Computed values

* GaInLi2S4 [I-4]: HSEsol average volume per atom 20.8 Å3/atom
* Y6MnAs2 [P-62m]: r²SCAN average volume per atom 25.8 Å3/atom
* BaMgIn3 [I-4m2]: r²SCAN average volume per atom 29.5 Å3/atom
* Zn5Ag4Hf [P4/mmm]: GGA-PBEsol average volume per atom 15.6 Å3/atom
* CaSrSe4 [P4/nbm]: r²SCAN average volume per atom 26.2 Å3/atom
* hexagonal GaInO3 [P63/mmc]: HSE average volume per atom 11.5 Å3/atom; vs experimental value: volume 11.42 Å³/atom (diffraction)
* AlGa2NiRu2Ti2Hf [Amm2]: AM05 average volume per atom 14.8 Å3/atom
* Co3AlMo2Ti6 [Cmmm]: r²SCAN average volume per atom 14.6 Å3/atom
* Bi5Pd2Zr4Sb [Fmm2]: GGA-PBEsol average volume per atom 23.2 Å3/atom
* Sc6SiSe5 [C2/m]: r2SCAN+D3(BJ)-ATM average volume per atom 20.2 Å3/atom
* Cu2SiSe3 [Cmc21]: HSE average volume per atom 21.1 Å3/atom
* TlCsSe2 [I4/mcm]: WC average volume per atom 33.0 Å3/atom